Calculated properties

r²SCAN predicts that gold dioxide (AuO2) (P42/mnm) has a density of electronic states g(E) within roughly 0.2 eV on either side of the Fermi level of 0.277 states/eV per atom and a structural energy difference relative to the Fd-3m form of -234.8 meV per atom.
SevenNet-0 (machine-learned potential) gives YSc2In2N5 (yttrium scandium indium nitride) (Cm) (under biaxial strain of +2% in the (001) plane) a cell volume per atom of 13.1 Å^3/atom.
PBEsol gives lithium nickel oxide (LiNiO2) (P4/mmm) ((110) in-plane biaxial strain of +1.5%, no out-of-plane cell relaxation) a density of electronic states g(E) within roughly 0.2 eV on either side of the Fermi level of 0.713 states/eV per atom, an average electron speed at the Fermi level of 3.472 10⁵ m/s, a maximum atom-resolved spin moment of 0.000 μ_B, an E_strain of 4.635 meV per atom and a mean biaxial stress (tension positive) of 6.725 GPa.
PBE gives intermetallic Ag2AuBi (F-43m) a ΔH_f of 0.09 eV atom⁻¹.
GFN1-xTB (tight binding) gives fcc iridium (Fm-3m) a Hill shear modulus of 109.6 GPa, an E_Hill of 280.6 GPa, an elastic tensor component C11 of 351.2 GPa, an elastic tensor component C12 of 143.5 GPa, an elastic tensor component C44 of 113.6 GPa and an isotropic Poisson ratio (VRH) of 0.280. In experiments on it, the shear modulus is 210 GPa (fcc, 298 K, annealed), the Young's modulus is 524 GPa (fcc), the C11 is 580 GPa (single crystal, 300 K), the C12 is 242 GPa (single crystal, 300 K), the C44 is 256 GPa (fcc, 298 K) and the Poisson's ratio is 0.26 (fcc, 298 K, annealed).
HSEsol gives orthorhombic calcium chloride (Pnnm) a calculated direct gap E_g,dir of 7.004 eV. In experiments on it, the band gap is 10.5 eV (single crystal, XPS and quantum yield).
HSEsol gives a two-dimensional structure of In1 Sb1 Se3 (remark: doubtful) an E_vac − E_VBM of 6.31 eV.
PBE+D3(BJ) gives 2H-tungsten diselenide (-3.6% axial strain along [0001] at fixed cross-section) a static k value of 14.2. As measured, unstrained WSe2 (P63/mmc) has a static permittivity of 16 (in the basal plane).